DFT results

Mn3CoSi4 (space group R3), interstitial Br
functional: r2SCAN
change in total magnetization of the cell upon insertion of one Br atom: -3.8 Bohr magnetons

HgBeGe$_2$As$_4$ (space group I$\bar{4}$, no. 82)
functional: the study of doping limits (r2SCAN, against HSE06's band edges)
E$_{CBM}$ − E$_{pin}$ for n-type doping: 0.091 eV
VBM-referenced Fermi energy at the hole-doping limit: -0.01 eV

InGaB$_2$O$_6$ (space group R$\bar{3}$, no. 148)
functional: G0W0 with spin-orbit coupling
calculated electronic band gap: 6.32 eV

V$_3$AsTe$_3$ (space group P6$_3$/m, no. 176), (21$\bar{3}$1) surface plane
functional: r2SCAN
γ$_{surf}$: 0.63 J/m2

Th$_4$As$_3$Se (space group Pmmm, no. 47)
functional: r2SCAN+rVV10
magnetic moment: 0.00 Bohr magnetons per atom

RbZr4S8 (space group R-3m)
functional: r2SCAN
formation enthalpy: -1.84 eV/atom

Mg15ZnTa8N24 (space group P1)
functional: r2SCANh
volume per atom: 13.1 Å³ per atom

AlGa$_3$P$_4$ (space group I$\bar{4}$2m, no. 121), Ni in an interstitial position
functional: the study of a defect (r2SCAN, against HSE06's band edges)
energy of formation of the defect with the Fermi energy at the gap centre, in the growth limit that favours it: 1.72 eV
energy to form the interstitial from its elemental reservoir at a mid-gap Fermi level: 1.24 eV

Hf$_2$SrN$_3$ (space group P$\bar{3}$m1, no. 164)
functional: r2SCAN
magnetic moment: 0.00 Bohr magnetons per atom

YNi2 (space group Fd-3m)
functional: r2SCAN
volume per atom: 15.1 Å³ per atom
experiment: volume 15.04 Å³/atom (diffraction)

In$_3$Rb$_2$ (space group I4/mmm, no. 139)
functional: r2SCAN
volume per atom: 38.1 Å³ per atom

In$_4$La (space group Imma, no. 74)
functional: r2SCAN
formation enthalpy: -0.48 eV/atom

Zn$_2$MgSe$_3$ (space group Cc, no. 9)
functional: r2SCAN
density ρ: 4.54 g cm⁻³
energy relative to competing phases: 13 meV atom⁻¹
cohesive energy of the solid: 3.09 eV/atom

Na$_2$SbBr$_5$ (space group C2, no. 5), (001) surface plane
functional: r2SCAN+rVV10
γ$_{surf}$: 0.14 J/m2

cubic perovskite PaRbO$_3$
functional: r2SCAN
density ρ: 7.19 g cm⁻³
energy relative to competing phases: -161 meV atom⁻¹
cohesive energy of the solid: 6.49 eV/atom

antimony triselenide (Sb$_2$Se$_3$) (space group P$\bar{3}$m1, no. 164)
functional: r2SCAN+rVV10
volume per atom: 27.6 Å³ per atom
experiment: Sb2Se3 (Pnma): volume 26.92 Å³/atom (diffraction)

Cd5Te4Se (space group I-4)
functional: r2SCAN+rVV10
volume per atom: 33.3 Å³ per atom

CuHgTe2 (space group I-42d), (101) surface
functional: r2SCAN+rVV10
γ$_{surf}$: 0.45 J/m2

MnCr2O4 (space group Fd-3m)
functional: r2SCAN+U
maximum atomic magnetic moment μ$_{max}$: 4.02 Bohr magnetons
spontaneous magnetization: 0.15 T
energy advantage of parallel spin alignment over the best alternative arrangement: -25 meV per magnetic atom
experiment: saturation moment per atom 0.171 μB (spinel)

MgZnS2 (space group Pna21)
functional: r2SCAN
density ρ: 3.03 g cm⁻³
energy relative to competing phases: 21 meV atom⁻¹
cohesive energy of the solid: 3.57 eV/atom

TaTi$_3$N$_4$ (space group Pm$\bar{3}$m, no. 221), (100) surface plane
functional: r2SCAN
E$_{ad}$ of F using r²SCAN: -2.17 eV

Cd$_4$HgS$_5$ (space group R3m, no. 160), (11$\bar{2}$0) surface plane
functional: HSE06, as a correction to r2SCAN+rVV10
ionisation potential at the HSE06 level: 6.41 eV
depth of the HSE06 conduction band minimum below the vacuum level: 4.87 eV

CuSn2Sb3 (space group Cc)
functional: a learned potential, on slabs that it relaxed and DFT didn't
mean surface energy γ of the equilibrium morphology (slabs relaxed by ML force field, not by DFT): 0.67 J/m2
percentage area of the dominant form in the equilibrium habit, from slabs optimised with a machine-learned interatomic potential and not DFT: 15 %
flatness of the Wulff polyhedron based on surface slabs relaxed only with a machine-learned force field: 1.015
Wulff shape elongation (MLIP-relaxed slabs, no DFT relaxation): 1.02
sphericity Ψ of the Wulff construction from slabs optimized with a machine-learned interatomic potential and not with DFT: 0.98

Cu3VSe4 (space group P-43m), (100) surface
functional: r2SCAN
remark: may be polar
γ$_{surf}$: 0.62 J/m2

Sr3MgSi2O8 (space group C2/c)
functional: r2SCAN+rVV10
density ρ: 4.42 g cm⁻³
energy relative to competing phases: -14 meV atom⁻¹
cohesive energy of the solid: 6.18 eV/atom

Sc$_2$NH (space group P3m1, no. 156)
functional: r2SCAN
shear modulus of elasticity: 84 GPa
Young's modulus (Y): 206 GPa

barium chlorate (Ba(ClO$_3$)$_2$) (space group Fdd2, no. 43), (010) surface plane
functional: r2SCAN
semilocal EA: 1.48 eV
depth of the valence band maximum below the vacuum level in semilocal DFT: 7.51 eV

GeSiS3 (space group P21/c), neutral S vacancy, S-rich
functional: r2SCAN
formation enthalpy: 2.10 eV

MgZn4Te5 (space group P3m1), Ag on Zn's site
functional: r2SCAN+rVV10, against HSE06's band edges
remark: with a trapped carrier that spread in a larger cell
acceptor level above the VBM: 0.71 eV
distance of the deepest charge transition level from the closer band edge: 0.71 eV

AlMn$_5$Ti$_6$ (space group Immm, no. 71), (123) surface plane
functional: r2SCAN
work function φ: 4.26 eV

sigma-phase Pt$_4$Ta$_{11}$
functional: r2SCAN
shear modulus of elasticity: 110 GPa
Young's modulus (Y): 287 GPa

CrMoP$_2$ (space group P6$_3$/mmc, no. 194)
functional: r2SCAN
shear modulus of elasticity: 105 GPa
Young's modulus (Y): 252 GPa